compound  symmetry  experimental value  method  atomic volume [Å3/atom]
CuTe  P3m1  CuTe (Pmmn): volume = 21.37 Å³/atom (diffraction)  r²SCAN+D4  24